We ran r2SCAN+rVV10 on Al2 Cu1 O6 Sb1 (C2/m, monoclinic) and found that its crystal density is 5.37 g/cc, its energy relative to competing phases is 78 meV atom⁻¹ and its E_coh is 5.43 eV atom⁻¹.

We ran LAK on O6 Ru1 Ti2 (P2₁/c, monoclinic) and found that its net magnetic moment μ is 0.00 μ_B/atom.

When H6 Ir1 Na1 Y1 (F4̄3m, cubic) is calculated with r²SCAN, the mean ΔE for complete H₂ loss is 1.13 eV per molecule and the theoretical gravimetric H₂ release capacity is 1.95 %.

When CaIn3Ge4 (P2/c) is calculated with r²SCAN, the crystal density is 5.66 g/cc, the energy relative to competing phases is 48 meV atom⁻¹, the E_coh is 3.28 eV atom⁻¹ and the total DOS at the Fermi energy is 0.20 per eV per atom.

We ran r2SCAN+rVV10 on Sc3Se3S (Pm-3m) and found that its enthalpy of formation is -1.94 eV atom⁻¹.

When O4 Ta1 Ti1 (I4₁md, tetragonal) is calculated with r2SCAN+U, the energy gain ΔE of the spin-spiral (SS) state vs. the lowest collinear state is 0.2 meV per magnetic atom.

When Mg3MoN4 (Fmm2) is calculated with r²SCAN, the clamped-ion permittivity ε∞ computed with the r2SCAN functional is 7.60.

We ran HSE on Cu1 Lu2 O4 (I4/mmm, tetragonal) and found that its enthalpy of formation is -2.73 eV atom⁻¹.

When Cl6 Ni1 Ru1 (P3̄1c, trigonal) is calculated with r2SCAN+U+rVV10, the bulk modulus K is 23 GPa.

When bismuth oxide (Bi₂O₃) (I2₁3, cubic) is calculated with r²SCAN, the volume is 18.1 Å³/atom. In experiments on Bi2O3 (P-421c), the volume is 16.88 Å³/atom (diffraction).

We ran r²SCAN on As2 Cr1 Fe1 (Pnnm, orthorhombic) and found that its enthalpy of formation is -0.21 eV atom⁻¹.

When N1 Nb1 Zn1 (P3m1, trigonal) is calculated with r²SCAN, the enthalpy of formation is -0.59 eV atom⁻¹.

When Cr1 F1 Se3 Zr1 (P2₁/m, monoclinic) is calculated with r2SCAN+rVV10, the crystal density is 4.98 g/cc, the energy relative to competing phases is 140 meV atom⁻¹ and the E_coh is 4.77 eV atom⁻¹.

We ran r²SCAN on Cu5 O25 Ta4 Ti5 V1 (P2₁, monoclinic) and found that its shear modulus μ is 37 GPa and its E is 95 GPa.

When Cu2MoO5 (I41/a) is calculated with r2SCANh, the theoretical bandgap is 2.45 eV.

When N4 Nb2 Ni1 (Pbam, orthorhombic) is calculated with r²SCAN, the theoretical bandgap is 0.00 eV.

When ZrO2 (I4/m) is calculated with r²SCAN, the crystal density is 4.20 g/cc, the energy relative to competing phases is 153 meV atom⁻¹ and the E_coh is 7.38 eV atom⁻¹. When ZrO2 (monoclinic, P21/c) is measured, the cohesive energy is 7.562 eV per atom (0 K). When ZrO2 (α, monoclinic, P21/c) is measured, the density is 5.68 g/cm³ (293 K).

When La2Pd3Ge (R-3m) is calculated with r²SCAN, the shear modulus μ is 26 GPa and the E is 72 GPa.

When Nb1 O8 Ta2 (P1̄, triclinic) is calculated with r²SCAN, the energy relative to competing phases is 42 meV atom⁻¹.

When Ba5Zr2P3 (P-6m2) is calculated with r²SCAN (remark: the magnetic order is undecided), the maximum local magnetic moment is 0.26 μB, the magnetic polarization J is 0.02 T, the magnitude of the spin polarisation P at the Fermi energy is 17 % and the FM stabilisation energy against the most favourable competing order is 1 meV per magnetic atom.

We ran r²SCAN on Ga2 Mo1 O6 (Pbcn, orthorhombic) and found that its theoretical bandgap is 2.17 eV.

When Ir1 Nb1 O7 Ta1 (Cm, monoclinic) is calculated with r2SCAN+rVV10, the enthalpy of formation is -2.26 eV atom⁻¹.

We ran r²SCAN on Al1 Ga3 Ge4 Li4 (I4̄2m, tetragonal) and found that its volume is 17.6 Å³/atom.

When Au1 Cu4 O4 P1 (P1̄, triclinic) is calculated with r2SCAN+rVV10 (remark: the magnetic order is undecided), the net magnetic moment μ is 0.00 μ_B/atom.